Hf2Ti2In2AlGa (Pmm2) by DFT (r2SCAN) → lattice parameter along the a axis 2.979 Å, cell length b 11.89 Å, length of lattice vector c 8.395 Å, mass density 8.699 g/cm³, avg. NN distance rNN 2.851 Å
V8Zn (I4/mmm) by DFT (PBEsol) → lattice parameter along the a axis 8.783 Å, length of lattice vector c 3.044 Å, mass density 6.687 g/cm³, avg. NN distance rNN 2.539 Å
C4H8I4Sn (P-421c), at 6 GPa by r²SCAN+D3(BJ) → lattice parameter along the a axis 8.605 Å, length of lattice vector c 6.737 Å, mass density 4.543 g/cm³, avg. NN distance rNN 1.387 Å, shortest center-to-vertex distance in the H coordination polyhedron 1.081 Å, d_max from H to its first coordination shell 1.082 Å; vs experiment: C4H8I4Sn (P-421c) at ambient pressure: a = 9.402, c = 7.405 Å (298 K, diffraction)
CaTl2As2 (P63/mmc) by DFT (r2SCAN) → lattice parameter along the a axis 4.287 Å, length of lattice vector c 17.92 Å, mass density 6.972 g/cm³, avg. NN distance rNN 2.834 Å
Cd2WNbN4 (P-6m2), at 10 GPa by DFT (r2SCAN) → lattice parameter along the a axis 3.004 Å, length of lattice vector c 11.49 Å, mass density 10.31 g/cm³, avg. NN distance rNN 2.188 Å, shortest center-to-vertex distance in the Nb coordination polyhedron 2.140 Å, d_max from Nb to its first coordination shell 2.140 Å
UOsGa5 (P4/mmm) by DFT (PBEsol) → lattice parameter along the a axis 4.325 Å, length of lattice vector c 6.610 Å, mass density 10.43 g/cm³, avg. NN distance rNN 2.649 Å; vs experiment: a = 4.318, c = 6.813 Å (HoGa5Co type)
Ba2BiNbO6 (C2/m) by DFT (r2SCAN) → lattice parameter along the a axis 10.46 Å, cell length b 6.045 Å, length of lattice vector c 6.113 Å, mass density 7.078 g/cm³, avg. NN distance rNN 2.172 Å, lattice parameter β (conventional cell) 125.3 degrees
Pb4SnSe3Te2 (I4mm), +2% biaxial strain in the (001) plane by hybrid DFT (HSE06) → lattice parameter along the a axis 4.541 Å, length of lattice vector c 31.39 Å, mass density 7.386 g/cm³, avg. NN distance rNN 3.006 Å, shortest center-to-vertex distance in the Pb coordination polyhedron 2.955 Å, d_max from Pb to its first coordination shell 3.457 Å